Computed values

rock-salt InN [Fm-3m], (001) surface, 4.7 Å film; LDA (VWN) (remark: doubtful: it includes the strain energy of another functional's geometry); surface energy γ 1.11 J/m²
Ge1 Mo1 Si5 W2 (010) surface [Cm, No. 8], 4.6-Å-thick slab; DFT (PBE); electron work function 4.63 eV
germanium(IV) sulfide (GeS2) [P42/nmc, No. 137], 2D sheet, 3 layers thick; PBE+D3(BJ); electron affinity (EA) 4.40 eV
α-Bi2Pd; DFT (PBE); cell parameter a 12.94 Å; cell length b 4.342 Å; c 5.735 Å; density 11.09 g cm⁻³; mean NN distance 2.885 Å; angle between the a and c axes of the conventional cell 102.8 deg [lab value: a = 12.75, b = 4.29, c = 5.67 Å (single crystal, single-crystal X-ray films, on the paper's own axes), density = 11.5 g/cm³ (froodite, synthetic, measured)]
Ge1 Si1 Sn1 [Pm, No. 6], neutral Sn vacancy defect (next to 2 Ge, 1 Si and 1 Sn), periodic cell with 24 atoms; DFT (PBE); mean outward relaxation of the nearest neighbours around the defect -0.490 Å; largest host-atom relaxation distance 0.683 Å
tetragonal zirconium trialuminide, neutral Al vacancy defect (site 3 of 3), in the zirconium-rich limit, using a cell of 32 atoms; DFT (PBEsol); energy of formation 1.25 eV
Cu2 La1 Si2 (100) surface [I4/mmm, No. 139], 4.1-Å-thick slab; DFT (PBEsol); mean NN distance 2.468 Å; film thickness t from the outermost nuclear positions 2.121 Å; minimum atomic pair distance r_min 2.337 Å
Al1 Ga1 Sb2 (11-20) surface [R3m, No. 160], 6.6-Å-thick slab; DFT (LDA); IP 4.98 eV
C2 Tl1 V1 [R3m, No. 160], neutral Tl self-interstitial, 28-atom supercell, referenced to the pure elements; BLYP (remark: doubtful: it includes the strain energy of another functional's geometry); energy of formation 3.56 eV
alpha-SnO [P4/nmm], sheet, 2 layers; DFT (r2SCAN); electron affinity (EA) 3.48 eV [lab value: SnO (P4/nmm): electron affinity = 3.8 eV (printed film about 4 nm thick, UPS)]
Co2 Fe2 Ni7 Pt1 [Pmm2, No. 25], Cu on the Ni site (site 4 of 7), 14.3% Cu doping; DFT (PBE); mean density of states in a window of roughly ±0.4 eV centred on EF 0.988 states/eV per atom; spin polarization near the Fermi level -57.66 %; M_tot per cell 13.04 μ_B; maximum spin magnetic moment on a single atom 2.816 μ_B
NiAs-type zirconium monotelluride (10-10) surface, 12.8-Å-thick slab; DFT (PBEsol); mean NN distance 2.835 Å; film thickness t from the outermost nuclear positions 11.95 Å; minimum atomic pair distance r_min 2.743 Å
Mo3 Te8 W1 [Imm2, No. 44], neutral Te vacancy defect (site 3 of 4), 24-atom supercell, referenced to the pure elements; rev-vdW-DF2; energy of formation 2.90 eV
Hg1 Mg1 S6 Si2 [R3, No. 146]; DFT (PBEsol); formation enthalpy -0.64 eV atom⁻¹
strontium lanthanum gallate (SrLaGaO4) [I4mm, No. 107], (100)-oriented surface, 9.6-Å-thick slab; DFT (PBE); electron affinity (EA) 1.56 eV
Al2 In1 N4 Y1 (11-20) surface [R3m, No. 160], 7.8-Å-thick slab; DFT (PBE); theoretical direct gap Eg,dir 0.850 eV